Simulation summary

Ti3O (Cmcm, No. 63) by HSE06 => volume 14 Å³/atom; vs lab value: Ti3O (P-31c): volume 13.72 Å³/atom (diffraction)
Mg2Zr2Zn (I4/mmm, No. 139) by r2SCAN => volume 21 Å³/atom